DFT results

crystal  symmetry  system  experiment  theory  remark  result
B2AsP  P3m1  m/n superlattice, m = 4, n = 4  -  r2SCAN meta-GGA  -  computed VBM–CBM gap 0.9 eV
CaSc2SnO6  R3  -  -  DFT (PBEsol)  -  effective mass of electrons 0.57 m₀
KAsF6  R-3  on the lattice of KPF6  -  DFT (PBEsol)  -  computed direct gap Eg,dir 5.407 eV
CoPt3O6  Cmmm  -  -  MS1  not the ground state  net magnetic moment μ 0.3 Bohr magnetons per atom
SrAg2O2  I41/amd  -  -  r2SCAN meta-GGA  -  formation energy -1.3 eV atom⁻¹
TlAgTe  P-6m2  -  TlAgTe (Pnma): formation enthalpy = -64 kJ/mol, or -0.22 eV per atom (at 298 K, by electromotive force measurements)  RPA@r²SCAN  -  formation energy -0.2 eV atom⁻¹
LaAg2Au2  Immm  -  -  HSE06 hybrid DFT  -  formation energy -0.4 eV atom⁻¹
SrCaZnAs2  Cmc21  +1.6% biaxial strain in the (100) plane, other dimensions held  -  PET-OMAD-S (machine-learned potential)  without LO-TO splitting  highest optical phonon frequency at Γ 246 cm-1